Calculated properties

Within BLYP, L10 NiFe is found to have a volume per atom of 11.8 Å3/atom. Experiment gives it a volume of 11.49 Å³/atom (diffraction).
Within DFT-PBE, L1₁-ordered CuPt (on the lattice of NiPt) is found to have an electronic DOS in a window of about ±0.2 eV centered on the Fermi energy of 0.423 states/eV per atom and a Fermi velocity averaged over the Fermi surface of 7.363 10⁵ m/s.
Within rVV10, GaB3N2P2 (space group Pmm2) is found to have an electron effective mass m* of 0.50 m_e.
WSiO4 (space group Pnna) was studied in DFT-PBEsol, where its volume per atom equals 12.9 Å3/atom.
TaW2MoSe8 (space group Pmm2) (+2% biaxial strain in the (010) plane) was studied in PBE+D3(BJ), where its maximum first-shell Mo–neighbour separation r_max equals 2.557 Å and its out-of-plane strain ε⊥ for the (010) orientation equals -0.678 %.
HfZr2Ti2N5 (space group R-3m) was studied in DFT-PBEsol, where its electronic DOS in a window of about ±0.2 eV centered on the Fermi energy equals 0.371 states/eV per atom.
Within PET-MAD-S 1.6 (machine-learned potential), KAsTe2 (space group P4/mbm) is found to have an isotropic shear modulus μ (Hill approximation) of 8.39 GPa, an aggregate Young's modulus Y (VRH) of 21.55 GPa, a C11 of 21.87 GPa, a C12 of 12.61 GPa, a C13 of 7.26 GPa and a C33 of 61.06 GPa.
GaB4N3As2 (space group Cm) was studied in r2SCAN+rVV10, where its electron effective mass m* equals 0.53 m_e.